1. Hf3PtCu2Zn3 (P-62m): PBEsol c33 160.8 GPa, c44 84.87 GPa, VRH Poisson's ratio 0.331, speed of sound (longitudinal, polycrystalline) 4.296 km s⁻¹, transverse acoustic velocity vT in polycrystalline form 2.161 km s⁻¹, Debye characteristic temperature from elastic data 286.9 K
2. gamma-TiAl (P4/mmm), Mg substituting for Al, 25% Mg: HSE12s electronic density of states near the Fermi level (within about 0.4 eV) 0.653 states/eV per atom
3. In3Al2N5 (Imm2), neutral Al vacancy, 30-atom cell: LDA (remark: doubtful) computed widest DOS gap near the Fermi level EF 0.376 eV; vs experiment: Al0.40In0.60N (alloy, P63mc): optical gap 2.3 eV (film, 298 K, apparent gap, high residual carrier concentration, optical transmittance)
4. rhombohedral Ni6Ti7 (R-3m, no. 166), (10-11) facet, 4.1 Å film: PBEsol computed E_gap 0.0 eV
5. orthorhombic AuYGe (Cmc2_1, no. 36): PET-OMAD-S (machine-learned potential) G_VRH 47.91 GPa, E_Hill 123.8 GPa, VRH Poisson's ratio 0.292, speed of sound (longitudinal, polycrystalline) 4.081 km s⁻¹, transverse acoustic velocity vT in polycrystalline form 2.211 km s⁻¹, Debye characteristic temperature from elastic data 269.5 K; vs experiment: AuYGe (P63mc): Debye temperature 289 K (calorimetric, T^3 term of the low-temperature specific heat)
6. monoclinic Ga3InN2As2 (Pm, no. 6): r2SCAN+SOC electronic density of states near the Fermi level (within about 0.4 eV) 0.081 states/eV per atom
7. hexagonal AlB2 (P6/mmm, no. 191), Rh_Al defect, 1 in 18: BEEF-vdW electronic density of states near the Fermi level (within about 0.4 eV) 0.147 states/eV per atom
8. trigonal Rb6TeSe5 (P31m, no. 157): PBE0 computed E_gap 2.5 eV
9. NaGaSi (P-3m1), Mg substituting for Na, 1 in 18: r2SCAN ΔE_sub 1.0 eV
10. cubic YLiCs2I6 (Fm-3m, no. 225), neutral V_Y defect, 40-atom cell: DSH (remark: doubtful) net μ_spin per cell 3 μB, max. atomic spin moment ms 0.287 μB
11. Au4HfSc, (010) slab, about 9 Å thick ({100} on the underlying tetragonal axes): GAM computed E_gap 0.0 eV
12. hexagonal MoW2TaN4 (P-6m2, no. 187): PBEsol electronic density of states near the Fermi level (within about 0.4 eV) 0.309 states/eV per atom
13. monoclinic ZnCdMg2Te4 (Cm, no. 8), As_Te defect (next to 2 Cd, 1 Mg and 1 Zn), 1 in 16: PBEsol a 16.68 Å, unit-cell parameter b 4.409 Å, c 7.793 Å, doped-site bond distance d_avg, averaged over the 4 nearest neighbours 2.559 Å, per-atom volume change ΔV/V0 -1.535 %
14. trigonal Ag3RbSe2 (P-3m1, no. 164): SG4 formation energy from the elements -0.3 eV/atom
15. Ta2Ru (P-3m1), Hf substituting for Ta (next to 5 Ru and 3 Ta), 1 in 24: r2SCAN electronic density of states near the Fermi level (within about 0.4 eV) 0.432 states/eV per atom
16. orthorhombic NiPt3 (Pmmm, no. 47), Co_Ni defect, 1 in 8: r2SCAN (remark: doubtful: it includes the strain energy of another functional's geometry) ΔE_sub -0.2 eV